Computed values

indium monobismuthide (space group P42/mnm, #136) was studied in PET-MAD-S 1.6+D3(BJ) (machine-learned potential), where its volume equals 40 Å³/atom. Experimentally, InBi (P4/nmm) has a volume of 29.88 Å³/atom (diffraction). Within HSE06 hybrid DFT, GeO2 (space group C2/m) is found to have a mean electron mass of 0.50 m_e. Within r2SCAN meta-GGA, Na3TaSe4 (space group I-42m) is found to have a volume of 32 Å³/atom. Within OFR2, Ru3WZr2Si3 (space group Amm2, #38) (remark: doubtful: it includes the strain energy of another functional's geometry) is found to have an energy of formation of -0.7 eV/atom.